Calculated properties

According to PBE+D3, tetragonal TbB4 (P4/mbm) has an E_f of -0.64 eV atom⁻¹.
At the revPBE+D3 level, Zn2PN3 (Cmc21) shows an E_f of -0.40 eV atom⁻¹.
According to vdW-DF2, monoclinic ZnB12O14(OH)10 (P2_1/c) has an E_f of -2.04 eV atom⁻¹.
According to PBE0, orthorhombic ZnGeN2 has an E_f of -0.26 eV atom⁻¹.
At the DFT-PBEsol level, IrSn2 (Fm-3m) shows an E_f of -0.29 eV atom⁻¹.
At the r2SCANh level, cubic Fe2GeO4 (Fd-3m) shows an E_f of -1.69 eV atom⁻¹.
At the optB88-vdW level, monoclinic RbBiGeS4 (P2_1/c) shows an E_f of -0.72 eV atom⁻¹.
At the DFT-PBE level, K3Ta2AsS11 (Cc) shows an E_f of -0.84 eV atom⁻¹.
According to DFT-PBEsol, monoclinic AlCl3 (C2/m) has an E_f of -1.61 eV atom⁻¹. In experiments on it, the formation enthalpy is -704.3 kJ/mol, or -1.825 eV/atom (298.15 K, evaluated thermochemical table).
According to r2SCAN+D4, cubic Pd2ZrGa (Fm-3m) has an E_f of -0.75 eV atom⁻¹.
At the LAK level, rhombohedral BiFeO3 shows an E_f of -1.55 eV atom⁻¹.
According to RPBE, cubic Ru3Sn7 (Im-3m) has an E_f of -0.14 eV atom⁻¹.
At the hybrid DFT (HSE06) level, trigonal RbAg2SbS4 (P3_221) shows an E_f of -0.47 eV atom⁻¹.
According to revPBE+D3, Fe3Si (Fm-3m) has an E_f of -0.43 eV atom⁻¹. As measured, Fe3Si (Fm-3m) has a formation enthalpy of -93.8 kJ/mol, or -0.243 eV/atom (298 K).
At the DFT-PBEsol level, LiBH4 (Pnma) shows an E_f of -0.34 eV atom⁻¹. In experiments on it, the formation enthalpy is -190.5 kJ/mol.
According to SCAN, tetragonal PdPb2 (I4/mcm) has an E_f of -0.18 eV atom⁻¹.
According to MACE-MPA-0 (a learned potential that was trained on PBE), at its own relaxed structure and not DFT's, B11 ZrAg (P4/nmm) has an E_f of -0.12 eV atom⁻¹.
According to DFT-PBE, tetragonal SrO2 (I4/mmm) has an E_f of -1.87 eV atom⁻¹. In the lab, it shows a formation enthalpy of -153.2 kcal/mol, or -2.214 eV/atom (tetragonal, 298 K).
According to hybrid DFT (HSE06), cubic ZrW2O8 (P2_13) has an E_f of -2.53 eV atom⁻¹.
At the B3LYP level, D8m Cr5Si3 shows an E_f of 0.09 eV atom⁻¹. As measured, it has a formation enthalpy of -211.4 kJ/mol (298 K).
At the r2SCANh level, cubic CeB6 (Pm-3m) shows an E_f of -0.63 eV atom⁻¹. In the lab, it shows a formation enthalpy of -351.6 kJ/mol, or -0.5206 eV/atom (298 K).
At the B3LYP level, EuIrGe3 (I4mm) shows an E_f of -0.56 eV atom⁻¹.
At the HSEsol level, cubic Ni2NbSn (Fm-3m) shows an E_f of -0.34 eV atom⁻¹.
At the r2SCAN+D4 level, monoclinic Ti3O5(OH)2 (C2/m) shows an E_f of -2.72 eV atom⁻¹.
At the DFT (LDA) level, tetragonal RbPb2Br5 (I4/mcm) shows an E_f of -1.13 eV atom⁻¹.
According to PBE0, russellite Bi2WO6 has an E_f of -1.66 eV atom⁻¹. Measurements on it find a formation enthalpy of -1441 kJ/mol (oxide-melt solution calorimetry).
According to DFT-PBEsol, monoclinic K2AgIn3Se6 (C2/c) has an E_f of -0.72 eV atom⁻¹.
According to r2SCAN+D4, Sr2CdGe2OS6 (P-421m) has an E_f of -1.43 eV atom⁻¹.
According to DFT (r2SCAN), orthorhombic Ta2NiS5 (Cmcm) has an E_f of -1.07 eV atom⁻¹.
According to r2SCAN+rVV10, corrected for spin-orbit coupling, orthorhombic MoI2 (Cmce) has an E_f of -0.42 eV atom⁻¹. In the lab, it shows a formation enthalpy of -105 kJ/mol.
At the MACE-MPA-0 (a learned potential that was trained on PBE), at its own relaxed structure and not DFT's level, delta-TiH2 shows an E_f of -0.49 eV atom⁻¹. As measured, TiH2 (Fm-3m) has a formation enthalpy of -144.4 kJ/mol (powder, experimental value quoted from a compilation).
At the DFT-PBE level, tetragonal Fe2As (P4/nmm) shows an E_f of -0.06 eV atom⁻¹.